Q: What does r2SCAN+rVV10 give for Pt4SnS6 in R-3m?
A: The enthalpy of formation is -0.36 eV per atom.

Task: estimate the r2SCAN+U result for Ca2FeOsO6 in Cmc21.
Answer: V/N 11.4 Å^3/atom

Task: estimate the DFT (r2SCAN) result for lithium disilicate (Li₂Si₂O₅) in Aem2, #39.
Answer: G-modulus 43 GPa and Young's modulus 108 GPa
In the lab, Li2Si2O5 (Ccc2) shows a Young's modulus of 122 GPa (polycrystal, 295 K, ultrasonic resonance). In the lab, Li2Si2O5 (amorphous) shows a shear modulus of 30 GPa.

Q: What does DFT (LDA) give for the (1 1 0) surface of dimolybdenum carbide (Mo₂C) in Pbcn, #60?
A: The E_vac − E_F is 4.12 eV.
As measured, Mo2C (phase not stated) has a work function of 4.74 eV.

Task: estimate the DFT (r2SCAN) result for InIr₂Ta₂Sb in I4̄2d, #122.
Answer: enthalpy of formation -0.56 eV per atom

Task: estimate the TASK result for GaGeAs2 in P-3m1.
Answer: calculated smallest vertical gap minus fundamental gap at the TASK level 0.03 eV

Q: What does Slack's formula on r2SCAN's elastic constants give for SrMgTe₂O₆ in Pnma, #62?
A: The phonon thermal conductivity at room temperature (Slack model) is 0.7 W/(m K).

Task: estimate the r2SCAN+rVV10 result for Cu5Sc3Se7 in P3 (temperature: 300).
Answer: lattice thermal conductivity along the most conductive direction at room temperature (BTE, r2SCAN) 1.09 W/(m K), mean κ_lat at room temperature with no phonon–isotope scattering (r2SCAN phonon BTE) 1.04 W/(m K), four-phonon (4ph) share of scattering among the phonons responsible for heat transport at room temperature from the Peierls–Boltzmann equation in r2SCAN 16.1 %, r2SCAN BTE mean free path Λ_50 at 50% thermal conductivity accumulation at room temperature 24.6 nm, lattice thermal conductivity along the a axis at room temperature from the Boltzmann transport equation with r2SCAN 1.09 W/(m K) and κ_ph(300 K) parallel to b from the Peierls–Boltzmann equation at the r²SCAN level 1.09 W/(m K)

Q: What does r2SCAN+rVV10 give for SnCdHgS₄ in I4̄, #82?
A: The G-modulus is 16 GPa and the Young's modulus is 42 GPa.

Task: estimate the DFT (r2SCAN) result for the (1 1 2) ZnAuMg surface in P4/nmm, #129.
Answer: specific surface energy 0.87 J m-2

Task: estimate the DFT (r2SCAN) result for CsCaLaNi6P6 in P4/nmm.
Answer: V/N 17.1 Å^3/atom

Task: estimate the DFT (r2SCAN) result for SnMgTeO₆ in P4₂nm, #102.
Answer: calculated electronic band gap 2.02 eV